DFT results

| Compound | Symmetry | System | Theory | Calculated band gap [eV] | expt. |
|---|---|---|---|---|---|
| CdAlF5 | Immm | - | HSE12 | 7.7 | - |
| TlY2CsS4 | P-6m2, No. 187 | - | DFT (LDA) | 1.7 | - |
| BaSr2RuSb2O6 | P3m1 | +3% biaxial strain in the (0001) plane | DFT-HSE06 | 0.0 | - |
| InScNa2Cl6 | R3, No. 146 | ordered, space group R3, 38% unlike pairs | DFT-PBEsol | 2.5 | - |
| Ca2GeS4 | P2_1/m, No. 11 | +2.4% [001] uniaxial strain | SCAN+rVV10 | 2.5 | - |
| Sn2Pb5Te7 | Immm, No. 71 | ordered, space group Immm, 48% unlike pairs | DFT-r2SCAN | 0.7 | - |
| Li2NbVS4 | P-6m2 | - | DFT-HSE06 | 0.6 | - |
| RuO4 | C2/c | at 1.5 GPa | B1WC | 3.4 | - |
| Au5Ni4 | I4/mmm, No. 139 | - | DFT (LDA) | 0.0 | - |
| CuCa2O3 | Immm, No. 71 | under an applied pressure of 15 GPa | DFT-PBEsol | 0.0 | CuCa2O3 (Immm) at ambient pressure: band gap = 1.7 eV (electron spectroscopy) |
| AlAgGeO4 | I-4, No. 82 | - | DD-PBE0 | 3.3 | - |
| Ta5Mn4Ir | P4/mmm | +2.4% uniaxial strain along [110], other dimensions held | DFT-HSE06 | 0.0 | - |